Computed values

Task: estimate the rVV10 result for carbon dioxide-III (remark: doubtful: two programs disagree under rVV10).
Answer: average volume per atom 14.0 Å3/atom
When CO2 (Pa-3) is measured, the volume is 14.82 Å³/atom (150 K, diffraction).

Q: What does r²SCAN give for Cu$_{2}$PtCo$_{2}$Mn$_{3}$ in Fmm2, orthorhombic (remark: doubtful: it relaxed to a cell whose proportions differ from the given one's by over 8%)?
A: The calculated energy gap is 0.00 eV.

Q: What does GGA-PBEsol give for In$_{2}$GaAlSb$_{4}$ in P3m1 (remark: without LO-TO splitting)?
A: The highest-frequency Γ mode without LO–TO splitting is 307 1/cm.

Q: What does r²SCAN give for ScGdSi in I4/mmm, tetragonal (+4.5% isotropic strain within the (001) plane)?
A: The net magnetic moment μ is 2.69 μB/atom.